Computed values

trigonal NiAu2Ga4Ge2 (space group P-3m1, no. 164) was studied in PBEsol, where its atomic volume equals 17.6 Å³/atom.

Rb2PtSe2 (space group Immm) was studied in r²SCAN+rVV10, where its atomic volume equals 28.7 Å³/atom.

Within r2SCAN, orthorhombic BaCaCo2Si2 (space group Pmma, no. 51) is found to have an atomic volume of 22.9 Å³/atom.

MgB2C2 (space group Cmce) was studied in r2SCAN, where its atomic volume equals 9.5 Å³/atom.

Within r2SCAN, rhombohedral ZrTaC2 (space group R-3m, no. 166) is found to have an atomic volume of 12.0 Å³/atom.

Within r2SCAN, tetragonal Gd4SiO4(AsO4)3 (space group P-4m2, no. 115) is found to have an atomic volume of 13.4 Å³/atom.

orthorhombic Ca2SnTe3 (space group Immm, no. 71) was studied in r²SCAN+rVV10, where its atomic volume equals 32.3 Å³/atom.

triclinic Ba18Y11IrMo6O54 (space group P-1, no. 2) was studied in r2SCAN, where its atomic volume equals 15.2 Å³/atom.

Within r²SCAN+U, monoclinic RbLa7Cu16O32 (space group P2, no. 3) is found to have an atomic volume of 12.2 Å³/atom.

Within r2SCAN, tetragonal CsTa2O2 (space group I4/mmm, no. 139) is found to have an atomic volume of 18.7 Å³/atom.

Within r2SCAN, Pd6AuAl (space group P4/mmm) is found to have an atomic volume of 15.0 Å³/atom.

Within r2SCAN, orthorhombic ZrW2N4 (space group Pbcn, no. 60) is found to have an atomic volume of 11.4 Å³/atom.

cubic Ba2AgBiO6 (space group Fm-3m, no. 225) was studied in r²SCAN+rVV10, where its atomic volume equals 14.8 Å³/atom.

Within r2SCAN, Co2Ir5Ge (space group Amm2) is found to have an atomic volume of 13.6 Å³/atom.

Within r2SCAN, monoclinic Sc6Ir2O (space group P21/c, no. 14) is found to have an atomic volume of 18.6 Å³/atom.

Experimentally, WO2 (P21/c) has a volume of 11.09 Å³/atom (diffraction). orthorhombic tungsten(IV) oxide (WO2) (space group Pbcn, no. 60) was studied in r²SCAN+U, where its atomic volume equals 11.7 Å³/atom.

Within r2SCAN, FeOsIrGe (space group F-43m) is found to have an atomic volume of 13.7 Å³/atom.

orthorhombic Cs5BiHfO3 (space group Cmc21, no. 36) was studied in r²SCAN+rVV10, where its atomic volume equals 36.6 Å³/atom.

orthorhombic Mo2OsIrN (space group Pmma, no. 51) was studied in r2SCAN, where its atomic volume equals 12.8 Å³/atom.

Within r2SCAN, tetragonal Re3TcGa2Al2Si4 (space group P4mm, no. 99) is found to have an atomic volume of 13.5 Å³/atom.

monoclinic Cd2Al2O5 (space group Cc, no. 9) was studied in r2SCAN, where its atomic volume equals 11.1 Å³/atom.

Within r2SCAN, La4MgSi4 (space group Pnma) is found to have an atomic volume of 26.0 Å³/atom.

Within PBEsol, hexagonal Sc5Ni3 (space group P63/mcm, no. 193) is found to have an atomic volume of 17.4 Å³/atom.

Within r2SCAN, rhombohedral ScZr2TlB5 (space group R-3m, no. 166) is found to have an atomic volume of 12.4 Å³/atom.

rhombohedral ScZr3C2 (space group R-3m, no. 166) was studied in r2SCAN, where its atomic volume equals 17.4 Å³/atom.

Within r²SCAN+rVV10, Bi2Sc3SbO12 (space group P2/c) is found to have an atomic volume of 12.2 Å³/atom.

In the lab, PtAl2 (Fm-3m) shows a volume of 17.20 Å³/atom (diffraction). Within r2SCAN, fluorite-type PtAl2 (space group Fm-3m) is found to have an atomic volume of 17.1 Å³/atom.

orthorhombic PaO(BO3) (space group Pmma, no. 51) was studied in r²SCAN+rVV10, where its atomic volume equals 15.2 Å³/atom.

Within r²SCAN+rVV10, orthorhombic In4Se5S (space group Imm2, no. 44) is found to have an atomic volume of 26.6 Å³/atom.

Within r2SCAN, NaCa4SiS4 (space group Pban) is found to have an atomic volume of 23.0 Å³/atom.

Within r²SCAN+rVV10, orthorhombic TlAgCd2S4 (space group P2221, no. 17) is found to have an atomic volume of 25.1 Å³/atom.

Within r²SCAN+rVV10, trigonal MgGe2Si6Se2 (space group P-3m1, no. 164) is found to have an atomic volume of 21.4 Å³/atom.